Computed values

Task: estimate the r2SCAN meta-GGA result for sainfeldite (Ca₅(HAsO₄)₂(AsO₄)₂·4H₂O).
Answer: volume per atom 11.8 A^3/atom
Measurements on it find a volume of 11.96 Å³/atom (diffraction).

Q: What does r2SCAN+rVV10 give for the (0001) surface of MgGa₂Se₄ (magnesium gallium selenide) in R3̄m?
A: The surface energy per unit area is 0.12 J/m^2.

Q: What does r2SCAN+rVV10 give for the (010) surface of BaSrC3 in P21/m?
A: The ionization energy is 2.36 eV.

Task: estimate the r2SCAN+U result for SrV₂O(PO₄)₂ in Pnma.
Answer: shear modulus 45 GPa and Young's modulus 118 GPa

Q: What does r2SCAN meta-GGA give for the (012̄) surface of Sc₄Hf₃O₁₂ in P1̄?
A: The surface energy per unit area is 1.17 J/m^2.

Q: What does BEEF-vdW give for PbCu₁₆In₈B₇Se₃₁Cl in P1 (compare: mixture)?
A: The formation energy calculated with the BEEF-vdW functional is -0.249 eV atom⁻¹, the Bayesian error estimate for the energy of formation (BEEF-vdW) is 0.061 eV atom⁻¹, the ensemble error estimate for the energy with respect to the mixture of competing phases is 10 meV atom⁻¹ and the ensemble probability of stability against decomposition into its competing phases is 0.00 %.

Task: estimate the r2SCAN meta-GGA result for TaWSi in P6̄2m.
Answer: ΔH_f -0.45 eV atom⁻¹

Task: estimate the r2SCAN meta-GGA result for MgGaS₂Cl in P3̄m1.
Answer: shear modulus 15 GPa and Young's modulus 37 GPa

Q: What does r2SCAN meta-GGA give for La₂Gd₂Si₂O₇S₃ in I4₁/amd (remark: the magnetic order is undecided)?
A: The largest atom-resolved magnetic moment is 6.90 μB, the saturation magnetization is 0.00 T and the lowest energy among non-FM spin configurations, referenced to FM is -1 meV per magnetic atom.

Q: What does HSE06 hybrid DFT give for GaAsO₄ (gallium arsenate) in I4̄ (remark: or more)?
A: The minimum same-k energy spacing from the lowest conduction band to the next near the conduction band minimum in HSE06 is 3 eV.

Q: What does r2SCAN meta-GGA give for La₂MnO₄ in I4/mmm (remark: the magnetic order is undecided)?
A: The magnetic moment is 0.66 μB per atom.

Q: What does r2SCAN+rVV10 give for BaSr₂PtBO₂N in P4/nmm?
A: The volume per atom is 17.0 A^3/atom.

Task: estimate the r2SCAN meta-GGA result for Ti₁₀Mo₆N₁₅ in Im3̄m.
Answer: magnetic moment 0.00 μB per atom

Task: estimate the r2SCAN+rVV10 result for interstitial H in In5Bi2 in C2/m.
Answer: binding energy (BE) of one additional H atom -0.52 eV, V(host + one H atom) − V(host) 17.8 Å3 and H-induced change in net cell magnetic moment (one atom added) 0.00 μB

Q: What does r2SCAN meta-GGA give for the (132) surface of Ti₃Ru₆AlGe₂ in Immm?
A: The work function Φ is 4.40 eV.

Q: What does r2SCAN+rVV10 give for AgHBrF in Cmc2₁?
A: The shear modulus is 5 GPa and the Young's modulus is 13 GPa.

Task: estimate the r2SCAN meta-GGA result for EuAg₈Hg₁₅Ga₈S₃₂ in P4̄.
Answer: volume per atom 23.9 A^3/atom

Q: What does r2SCAN meta-GGA give for Mg₃Ti₂O₇ in Cmc2₁?
A: The mass density is 3.85 g/cm^3, the energy relative to competing phases is 72 meV atom⁻¹ and the cohesive energy (E_coh) is 5.99 eV atom⁻¹.

Task: estimate the r2SCAN+rVV10 result for Mg2Be6Te3Se5 in Pm.
Answer: energy relative to competing phases 58 meV atom⁻¹

Q: What does G0W0@r2SCAN (with r2SCAN's spin-orbit coupling added) give for ScInO₃ in R3̄?
A: The theoretical E_g^dir (G0W0+SOC) is 5.47 eV and the theoretical G0W0+SOC direct–fundamental gap difference is 0.20 eV.

Task: estimate the r2SCAN meta-GGA result for Lu₄AuTa₁₁O₃₆ in P1̄.
Answer: shear modulus 89 GPa and Young's modulus 224 GPa

Task: estimate the HSE06 hybrid DFT result for Cs₁₀Mg₇Zn₃As₁₀ in P4̄m2.
Answer: theoretical band gap 1.20 eV

Task: estimate the r2SCAN meta-GGA result for the (101̄1) surface of HfMn₆Sn₆ in P6/mmm.
Answer: surface energy per unit area 0.94 J/m^2

Q: What does r2SCAN meta-GGA give for Nb2VS4 in Pnnm?
A: The volume per atom is 17.3 A^3/atom.

Task: estimate the r2SCAN meta-GGA result for the (111) surface of Ca₃Sc₄O₉ in C2/m.
Answer: surface energy per unit area 1.49 J/m^2

Q: What does r2SCAN meta-GGA give for the (001) surface of In₃₂GeBi₃₀Te in Pmm2 (slab: large)?
A: The ΔE_H* (r2SCAN) is -0.37 eV, the ΔE_Cl* (r2SCAN) is -0.99 eV and the E_ads(H) − E_ads(Cl) (r2SCAN) is 0.61 eV.

Q: What does r2SCAN+rVV10 give for AcTaO₄ in Pnma?
A: The magnetic moment is 0.00 μB per atom.

Q: What does the study of adsorption in HSE06 (starting from r2SCAN's structures) give for the (011̄2) surface of KBa₂Ta₂VO₉ in P3̄m1 (slab: large)?
A: The E_ads of CO (HSE06) is -0.39 eV.

Q: What does r2SCAN meta-GGA give for the (102) surface of Al₅Si₁₈C₂₀PN₄ in Pm (remark: may be polar)?
A: The surface energy per unit area is 3.30 J/m^2.

Task: estimate the HSE06 hybrid DFT result for Ca₉Y₂O₁₂ in Cmcm.
Answer: theoretical E_g (direct) 5.42 eV, mass density 3.79 g/cm^3 and energy relative to competing phases 29 meV atom⁻¹

Q: What does r2SCAN+U give for Mn₃Si₂O(PO₄)₆ in R3̄c?
A: The theoretical E_g (direct) is 2.11 eV.

Task: estimate the r2SCAN meta-GGA result for ScTa₃O₉ in Pmc2₁.
Answer: mass density 7.53 g/cm^3, energy relative to competing phases 29 meV atom⁻¹ and cohesive energy (E_coh) 7.35 eV atom⁻¹